Computed values

GGA-PBEsol run on Si₆TiVZr in No. 3 finished: formation energy = -0.58 eV per atom
PET-OMAD-S (machine-learned potential) run on B2 AuMg finished: volume = 17.2 A^3/atom [experiment: volume 17.31 Å³/atom (diffraction)]